compound & space group & system & functional & result & measured \\
\hline
SmZnThN3 & R3m & - & r2SCAN & formation energy -1.29 eV/atom & - \\
CsTl4I5 & P4/mmm & - & rev-vdW-DF2 & density 6.77 g/cm³; energy above competing phases 15 meV/atom & - \\
LiBeSb & F-43m, #216 & - & r2SCAN & volume 18.3 Å³/atom & LiBeSb (P63mc): volume 16.78 Å³/atom (diffraction) \\
Rb2NaGdF6 & I4/m & - & r²SCAN+rVV10 & density 4.49 g/cm³; energy above competing phases 24 meV/atom; cohesive energy 4.81 eV/atom & - \\
TaOCl2 & C2/m, #12 & - & PBE & volume 24.1 Å³/atom & - \\
EuNi2B6 & Cmmm & - & PBE & formation energy -0.33 eV/atom & - \\
Ti2TcPt & Fm-3m & - & r2SCAN & formation energy -0.81 eV/atom & - \\
BeV2O6 & I4/mmm, #139 & - & PBEsol & net magnetic moment 0.00 μB/atom & - \\
K4PdSe5 & Pmma, #51 & - & r²SCAN+rVV10 & formation energy -0.97 eV/atom & - \\
Cs5Zr2Br2F11 & I4/mmm & - & HSE06 & calculated least direct gap 5.40 eV & - \\
LiNi2FeO4 & I4/mmm & transition: Néel & r²SCAN linear response, mean field & mean-field Néel temperature by linear response 629 K & - \\
Rb2PdI6 & I4/m & - & HSEsol & formation energy -0.86 eV/atom & - \\